Computed values

When C2H6NaO3PSe (P21/c) is calculated with r2SCAN+rVV10, the second-order elastic constant C44 is 4.6 GPa, the second-order elastic constant C55 is 7.1 GPa, the second-order elastic constant C66 is 12.4 GPa, the second-order elastic constant C15 is -0.7 GPa, the second-order elastic constant C25 is 1.8 GPa and the second-order elastic constant C35 is 4.2 GPa. As measured, ZrPd3 (P63/mmc) has a formation enthalpy of -338 kJ/mol. When ZrPd3 (Pm-3m) is calculated with r2SCAN, the heat of formation is -0.82 eV atom⁻¹. When NbRu (P4/mmm) is calculated with r2SCAN, the avg. spin mag. moment per Ru (own + induced) is 0.42 Bohr magnetons. We ran r2SCAN on CaSc2Ga6 (Immm) and found that its ratio of absorption cross-section to particle volume for a small sphere suspended in water at wavelengths of 400 to 700 nm is 9.6 μm²/μm³ and its ratio of absorption cross-section to particle volume for a small sphere suspended in water at wavelengths of 700 to 1350 nm is 3.1 μm²/μm³. When TiW7 (R-3m) is calculated with r2SCAN, the interband contribution to ε_2 at 0.5 eV is 71, the interband contribution to ε_2 at 0.75 eV is 41, the interband contribution to ε_2 at 1 eV is 33, the interband contribution to ε_2 at 1.25 eV is 35, the interband contribution to ε_2 at 1.5 eV is 35 and the interband contribution to ε_2 at 2 eV is 24. We ran r2SCAN+U on Ba2FeOsO6 (R-3m) and found that its m*_DOS (electrons) is 5.8 mₑ, its effective density of states at the conduction band edge at 300 K is 3.5e+20 cm⁻³, its energy separation to the next conduction band of the same spin is 0.03 eV, its separation between the spin-up and spin-down conduction band minima is 0.43 eV, its hole mass is 2.5 mₑ and its m*_DOS,h is 5.5 mₑ. We ran r2SCAN+rVV10 on La3ZnO (Pm-3m) and found that its volume is 24.9 Å³/atom. We ran r2SCAN on La2IrZn (Amm2) and found that its heat of formation is -0.57 eV atom⁻¹. When Na2RuO3 (C2/m) is calculated with r2SCAN, the electron band mass is 18.00 mₑ. When cubic antiperovskite Ca3BiN is calculated with r2SCAN, the ⟨V_Bader⟩(Ca) is 14.3 Å³, the ⟨V_Bader⟩(Bi) is 53.1 Å³ and the ⟨V_Bader⟩(N) is 20.5 Å³. When RhGaSb (F-43m) is calculated with r2SCAN, the N(E_F) is 0.38 per eV per atom. When NdCo2Ge2 (I4/mmm) is calculated with r2SCAN (remark: 4f moments left out), the logarithmic volume derivative of the magnetic moment is 2.54 and the bulk modulus of elasticity is 113 GPa.